Simulation summary

LDA gives SnGeO4 in Cmmm a volume per atom of 10.5 A^3/atom.

LDA predicts that Ni in Fm-3m has a volume per atom of 10.1 A^3/atom. Experimentally, it has a volume of 10.94 Å³/atom (diffraction).